Computed values

With PBEsol, we obtain for Co4Al2Si3Ge (Cm) a volume per atom of 12.3 Å^3/atom.
With r2SCAN+D3(BJ), we obtain for ordered FeS0.5Se0.5 (P4mm) a volume per atom of 16.9 Å^3/atom.
Calculations on CdZn4SeTe4 (R3m) with HSE06 yield a volume per atom of 29.0 Å^3/atom.
With MACE-MPA-0 (machine-learned potential), we obtain for MgZnGe4O10 (C2) a volume per atom of 11.7 Å^3/atom.
With PET-OMat-S (machine-learned potential), we obtain for Mn3Co (Fm-3m) a volume per atom of 11.9 Å^3/atom.
Calculations on Ti2CoIn (C2/m) with PET-OMat-S (machine-learned potential) yield a volume per atom of 16.9 Å^3/atom.
Calculations on SrTiN2 (P4/nmm) with r2SCAN yield a volume per atom of 14.5 Å^3/atom.
Calculations on ScRu2CP (Cmcm) with PBEsol yield a volume per atom of 13.5 Å^3/atom.
With PBEsol, we obtain for Ta4Nb4Mo (I4/mmm) a volume per atom of 17.3 Å^3/atom.
With MEAM (force field), we obtain for D019 TiCo3 (P63/mmc) a volume per atom of 11.6 Å^3/atom. When TiCo3 (Pm-3m) is measured, the volume is 11.38 Å³/atom (diffraction).
Calculations on Mg4Zr5 (I4/mmm) with r2SCAN yield a volume per atom of 22.4 Å^3/atom.
Calculations on Cs2InCrI2Cl4 (I4/mmm) with MACE-MPA-0 (machine-learned potential) yield a volume per atom of 37.3 Å^3/atom.